Q: What does HSEsol give for Li3Cl2I (I4/mmm)?
A: The computed bandgap is 5.55 eV.

Q: What does DFT (PBEsol) give for the (11-20) ScZnAlO4 surface (No. 160) (8.1-Å-thick slab)?
A: The computed bandgap is 2.49 eV.

Task: estimate the hybrid DFT (HSE06) result for a nanosheet of In4Te3S.
Answer: computed bandgap 2.04 eV

Task: estimate the hybrid DFT (HSE06) result for the (11-20) ScAlN2 surface (No. 166) (7.6-Å-thick slab).
Answer: computed bandgap 1.61 eV

Measurements on bulk SiO2 (amorphous, fused silica) find a band gap of 9.0 eV (298 K).
Task: estimate the HSE06@PBE result for the (110) surface of SiO2 (C2221) (13.2 Å film).
Answer: computed bandgap 3.71 eV

Task: estimate the DFT-LDA result for the (010) BaAsBr surface (No. 9) (4.9-Å-thick slab) (remark: doubtful: the cells may differ in a second way, such as a distortion that only some of them made, so their differences needn't come from the stated change).
Answer: computed bandgap 0.00 eV

As measured, bulk ZrO2 (P21/c) has a band gap of 5.3 eV.
Task: estimate the hybrid DFT (HSE06) result for the (001) rutile-type zirconia surface (8.1-Å-thick slab).
Answer: computed bandgap 4.60 eV

When HfSiO4 (amorphous) is measured, the band gap is 6.0 eV.
Q: What does r2SCANh give for hafnium silicate (No. 65)?
A: The computed bandgap is 3.34 eV.

Experiment gives bulk HfO2 (monoclinic, P21/c) a band gap of 5.8 eV.
Q: What does HSE06@PBE give for the (100) surface of HfO2 (P42/nmc) (8.9 Å film)?
A: The computed bandgap is 4.90 eV.

Task: estimate the DFT (PBE) result for BaPbTiSnO6 (F-43m).
Answer: computed bandgap 2.77 eV

Task: estimate the HSE06+D3(BJ) result for In4Se3S (No. 6).
Answer: computed bandgap 1.17 eV

Q: What does DFT (PBE) give for Ba2Ag4HfZrO8 (No. 2)?
A: The computed bandgap is 2.00 eV.

Q: What does DFT (PBE) give for SrLa (P-6m2)?
A: The computed bandgap is 0.00 eV.

Task: estimate the hybrid DFT (HSE06) result for Cd3ZnTe2Se2 (No. 35).
Answer: computed bandgap 1.31 eV

Task: estimate the GW (G0W0 from PBE) result for ScInGaAlS6 (No. 8).
Answer: computed bandgap 2.75 eV

Experimentally, Bi2Te3 (R-3m) has a band gap of 0.15 eV (0 K).
Q: What does PBE+D3 give for bismuth telluride (No. 166)?
A: The computed bandgap is 0.29 eV.

As measured, bulk Ti (P63/mmc) has a band gap of 0 eV (a metal, no gap).
Task: estimate the DFT-LDA result for the (0001) α-titanium surface (No. 194) (6.9-Å-thick slab).
Answer: computed bandgap 0.00 eV

Task: estimate the DFT (PBEsol) result for the (11-20) PdAuSn2 surface (No. 164) (6.2-Å-thick slab).
Answer: computed bandgap 0.00 eV

Experimentally, bulk Ga0.5In0.5Sb (alloy, F-43m) has a band gap of 0.43 eV.
Task: estimate the PBEsol+D3(BJ) result for the (010) InGaSb2 surface (No. 8) (11.4-Å-thick slab).
Answer: computed bandgap 0.00 eV

Task: estimate the DFT (PBEsol) result for the (010) MgCd2C3N6 surface (No. 12) (15.5-Å-thick slab).
Answer: computed bandgap 2.31 eV

In the lab, bulk Nb (Im-3m) shows a band gap of 0 eV (a metal, no gap).
Q: What does DFT-LDA give for the (110) surface of Nb (Im-3m) (9.4 Å film)?
A: The computed bandgap is 0.00 eV.

Task: estimate the DFT (PBE) result for the (010) AlBN2 surface (No. 8) (5.4-Å-thick slab).
Answer: computed bandgap 2.11 eV

When TiS2 (P-3m1) is measured, the band gap is 1.0 eV (film, 1 layer, ARPES).
Q: What does rVV10 give for a nanosheet of titanium disulfide (No. 164) (1-layer)?
A: The computed bandgap is 0.00 eV.

In the lab, Si3N4 (c (cubic), Fd-3m) shows a band gap of 4.8 eV.
Q: What does HSE03 give for beta-silicon nitride?
A: The computed bandgap is 5.50 eV.

Task: estimate the DFT (r2SCAN) result for the (110) Ti4AgCu surface (No. 123) (4.1-Å-thick slab).
Answer: computed bandgap 0.00 eV

Task: estimate the GW (G0W0 from PBEsol) result for In2AlGaO6 (R3).
Answer: computed bandgap 3.72 eV

Task: estimate the WC result for Fe7WNi2 (No. 38).
Answer: computed bandgap 0.00 eV

Task: estimate the RPBE result for the (010) LiSbSe2 surface (No. 8) (11.4-Å-thick slab).
Answer: computed bandgap 0.65 eV

In the lab, bulk GaAs (F-43m) shows a band gap of 1.43 eV (bulk).
Task: estimate the HSE06@PBE result for the (110) surface of zinc-blende GaAs (F-43m) (8.2 Å film).
Answer: computed bandgap 1.72 eV

As measured, MoSeS (P3m1) has an optical gap of 1.68 eV (film, 1 layer, photoluminescence).
Task: estimate the HSE06@PBE result for molybdenum sulfide selenide (No. 12).
Answer: computed bandgap 1.35 eV

Q: What does hybrid DFT (HSE06) give for a (010) film of HfZrO4 (about 7 Å thick ({100} on the underlying tetragonal axes), with S for the outermost O)?
A: The computed bandgap is 0.00 eV.

Experiment gives bulk Ga0.5In0.5P (alloy, F-43m) a band gap of 1.9 eV (298 K, direct, random alloy (disordered Ga/In)).
Q: What does DFT (r2SCAN) give for the (11-20) InGaP2 surface (No. 156) (8.0-Å-thick slab)?
A: The computed bandgap is 1.96 eV.